Calculated properties

- 4H hexagonal Ag: PBE+SOC D(E) averaged from about 0.2 eV below to about 0.2 eV above EF 0.274 states/eV per atom, average electron speed at the Fermi level 13.57 10⁵ m/s
- NbRu2Al in Fm-3m, neutral Nb vacancy, 32-atom cell, from the pure elements: LDA ΔEf 4.63 eV
- GeBi2Se4 in R3m: LDA (VWN) calculated direct gap Eg,dir 0.443 eV
- tetragonal CsAuBr3: revPBE+D3(BJ) calculated width of the largest electronic gap close to EF 1.123 eV, calculated energy gap between occupied and unoccupied states 0.663 eV; vs experiment: band gap = 1.6 eV
- ordered GaP0.25As0.75 in R3m, (11-20) surface, 6.0 Å film: PBE CBM depth below vacuum 4.72 eV
- ordered Mg0.25Zn0.75O in Pm, neutral O monovacancy (V(O)) (site 1 of 4), 32-atom cell, from the pure elements: MACE-MPA-0 (machine-learned potential) ΔEf 4.32 eV
- La3LuO6 in P3m1, (11-20) surface, 5.8 Å film: PBE CBM depth below vacuum 1.38 eV
- ordered Mg0.25Zn0.75S in P3m1: PBEsol calculated width of the largest electronic gap close to EF 2.256 eV, calculated energy gap between occupied and unoccupied states 2.256 eV; vs experiment: Mg0.25Zn0.75S (alloy, P63mc): band gap = 3.95 eV (film, 300 K, optical transmission)
- Ga3PAs2 in P63mc, (10-10) surface, 6.8 Å film: PET-OMat-S+D3(BJ) (machine-learned potential) surface formation energy 0.75 J m⁻²
- rock-salt SnTe in Fm-3m: PET-OMat-S (machine-learned potential) mean atomic volume 32.8 Å³ per atom; vs experiment: volume = 31.55 Å³/atom (diffraction)
- NbMoPd2Si2 in Pmn21, (100) surface, 3.7 Å film: PET-OMat-S (machine-learned potential) surface formation energy 1.95 J m⁻²
- HfSSe in Cm, free-standing 2D crystal, 1 layer: HSE06@PBE calculated direct gap Eg,dir 1.678 eV
- KIn2Ga2 in I4/mmm, (100) surface, 9.2 Å film: PBEsol work function Φ 3.59 eV
- Al6PN2As3 in P31m, neutral Al on the As site (Al(As)), 36-atom cell: mBJ calculated width of the largest electronic gap close to EF 0.269 eV, calculated energy gap between occupied and unoccupied states 0.269 eV
- Na3AlGeSe in Cc: HSE06 calculated width of the largest electronic gap close to EF 0.992 eV, calculated energy gap between occupied and unoccupied states 0.992 eV
- CrAsBr in R3m, neutral As-on-Br antisite (site 1 of 2), 24-atom cell, from the pure elements: PET-OMat-S (machine-learned potential) ΔEf 1.74 eV